CaCdNi2 (#166), at the lattice parameters of BaNi2Cd by TM => N(E) within ~0.2 eV of E_F 0.686 states/eV per atom, average electron speed at the Fermi level 4.106 10⁵ m/s
HfGe2 (Cmcm), -0.75% biaxial strain in the (001) plane by PBEsol => N(E) within ~0.2 eV of E_F 0.262 states/eV per atom, strain energy E_s 1.216 meV/atom, mean in-plane stress (negative in compression) -1.549 GPa
L12 FePt3 (#221) by SCAN (remark: not the ground state) => N(E) within ~0.2 eV of E_F 0.714 states/eV per atom, average electron speed at the Fermi level 4.372 10⁵ m/s, spin polarisation of the electronic states near the Fermi level -15.96 %, largest single-site spin moment (m_max) 3.532 μ_B [observed: ordered moment = 3.3 μB (for Fe, neutron diffraction)]
LuMgZn (#189), at the lattice parameters of MgLaZn by PBEsol => N(E) within ~0.2 eV of E_F 0.811 states/eV per atom
Ti2PdCu (P4/mmm), on the lattice of Sc2PdCu by HSE06 => N(E) within ~0.2 eV of E_F 0.497 states/eV per atom, spin polarisation of the electronic states near the Fermi level -19.51 %, largest single-site spin moment (m_max) 1.207 μ_B
Ti4GaC2S (P-6m2) by LDA => N(E) within ~0.2 eV of E_F 0.282 states/eV per atom
AgMgSr4 (#123), at the lattice parameters of Ca4MgAg by r2SCAN-L => N(E) within ~0.2 eV of E_F 0.938 states/eV per atom
GeLaRu2Si (#107) by r2SCAN+rVV10 => N(E) within ~0.2 eV of E_F 0.407 states/eV per atom